formula; symmetry; case; method; remark; result; experiment
Mn2CoAl; F-43m; Ag substitutional on Mn (next to 4 Al and 4 Mn), with 6.25% silver; HSE06; doubtful: the moment doesn't fit the electron count, so bands are partly filled on this k-mesh; "computed energy separation between the highest filled and lowest empty states 0.000 eV; net spin magnetisation per cell 63.74 μ_B; largest local spin magnetic moment μ_spin 3.819 μ_B"; -
Cd4ZnSTe4; Imm2; -; PBEsol; -; bulk modulus 47 GPa; -
tetragonal AgInS2; -; -; PET-MAD-S 1.6 (machine-learned potential); -; bulk modulus 54 GPa; bulk modulus 54.1 GPa (chalcopyrite)
BaGd2CoO5; Immm; Cu substitutional on Co, site fraction 1/4; PBEsol; -; substitution energy E_sub 0.30 eV; -
NpAsS; P4/nmm; (100) facet, 7.6 Å thick; PBEsol; -; E_vac − EF 3.78 eV; -
SrP; P-62m; Si substitutional on P (site 1 of 2), site fraction 1/18; CAM-B3LYP; doubtful; "computed largest gap near EF 3.060 eV; computed energy separation between the highest filled and lowest empty states 3.060 eV"; -
Pd3CuZn; Cmcm; -; r2SCAN+SOC; -; cell volume per atom 13.8 Å³ per atom; -
YNbNi2Sn2; R3m; Ba substituting for Y, 1 in 4; LDA; doubtful: it includes the strain energy of another functional's geometry; substitution energy E_sub 2.80 eV; -
CaZn2Si2; I4/mmm; -; HSE06; -; electronic DOS in a window of about ±0.4 eV centered on the Fermi energy 0.172 states/eV per atom; -
Ge5Si2; Imm2; neutral Ge vacancy (site 6 of 6), 28-atom cell; BLYP; -; computed energy separation between the highest filled and lowest empty states 0.000 eV; -
PbTiO3; C2/m; -; r2SCAN; -; cell volume per atom 14.0 Å³ per atom; PbTiO3 (P4mm): volume 12.66 Å³/atom (90 K, diffraction)
Fe6Ge2P; P-62m; neutral Ge-site vacancy, 27-atom supercell; HISS; -; "electronic DOS in a window of about ±0.4 eV centered on the Fermi energy 0.291 states/eV per atom; spin polarisation near the Fermi level -7.08 %; net spin magnetisation per cell 46.92 μ_B; largest local spin magnetic moment μ_spin 2.994 μ_B"; -